Simulation summary

| formula | space group | case | measured | method | result |
|---|---|---|---|---|---|
| orthorhombic Sr2Si | Pnma | -0.75% biaxial strain in the (010) plane | unstrained Sr2Si (Pnma): volume = 33.35 Å³/atom (diffraction) | PET-MAD-S 1.6 (machine-learned potential) | cell volume per atom 33.0 Å^3/atom |
| Co<sub>5</sub>Zn<sub>8</sub> | I-43m, #217 | - | - | PBE | crystallographic density D<sub>x</sub> 8.156 g cm⁻³; ⟨d<sub>NN</sub>⟩ 2.504 angstrom; unit cell dimension a 8.732 angstrom; average Co-site bond length (first coordination sphere) 2.627 angstrom |
| WMoGeSi3 | Cm | - | - | LDA | DOS within ~0.2 eV of E<sub>F</sub> 0.107 states/eV per atom |
| VMn<sub>7</sub>C<sub>2</sub> | P4/mmm, #123 | - | - | MACE-MPA-0 (machine-learned potential) | cell volume per atom 11.0 Å^3/atom |